{"formula": "tetragonal Sr2ZnMoO6", "observed": "volume 12.46 Å³/atom (diffraction)", "xc": "r²SCAN+D3(BJ)", "volume [Å³/atom]": 12.3}
{"formula": "Mg2TiSiO6", "sg": "R3", "case": "+3% uniaxial strain along [0001]", "xc": "MACE-MPA-0 (machine-learned potential)", "energy relative to the unstrained cell [meV/atom]": 6.543, "uniaxial stress, positive in tension [GPa]": 7.064}